Simulation summary

cesium hexafluorobismuthate (CsBiF₆) (R3̄, no. 148) / r²SCAN / mass density 5.06 g cm⁻³ / ΔE vs. competing phases -128 meV atom⁻¹ / cohesion energy 3.44 eV atom⁻¹
NaFe2F6 (Pc) / r²SCAN+U / largest site-resolved magnetic moment 4.06 Bohr magnetons / volume magnetization μ0M 0.10 T / min(E_non-FM) − EFM -69 meV per magnetic atom
SnLi₂S₃ (C2/m, no. 12) / r²SCAN+rVV10 / cell volume per atom 18.0 Å3/atom [lab value: SnLi2S3 (C2/c): volume 18.06 Å³/atom (296 K, diffraction)]
OsTiP (Ima2, no. 46) / r²SCAN / mass density 10.82 g cm⁻³ / ΔE vs. competing phases 21 meV atom⁻¹ / cohesion energy 6.31 eV atom⁻¹ / density of states at the Fermi energy 0.46 per eV per atom
antimony (Sb) (P3̄m1, no. 164) / r²SCAN+rVV10 / E_f 0.06 eV atom⁻¹ [lab value: Sb (amorphous, IV, explosive): formation enthalpy 2.54 kcal/mol (298 K, relative to crystalline Sb III)]
K2MnPdF6 (I4/mmm) / r²SCAN+U / magnetization M 0.00 μB per atom
potassium tetrabromoplatinate(II) (K₂PtBr₄) (P4/mmm, no. 123) / r²SCAN / calculated Eg^dir 1.77 eV
Sc₂SiI (P6₃/mmc, no. 194) / r²SCAN / mass density 4.23 g cm⁻³ / ΔE vs. competing phases 128 meV atom⁻¹ / cohesion energy 4.39 eV atom⁻¹ / density of states at the Fermi energy 0.59 per eV per atom
spodumene (AlLiSi₂O₆) / r²SCAN / calculated Eg^dir 6.56 eV
CsHgOBr (Cmcm) / r²SCAN+rVV10 / E_f -1.21 eV atom⁻¹
W₂CuTlO₈ (P2, no. 3) / r²SCAN / magnetization M 0.00 μB per atom
LiClO₄·3H₂O (P6₃mc, no. 186) / r²SCAN+rVV10 / mass density 2.05 g cm⁻³ / ΔE vs. competing phases 10 meV atom⁻¹ / cohesion energy 3.40 eV atom⁻¹ [lab value: density 1.89 g/cm³]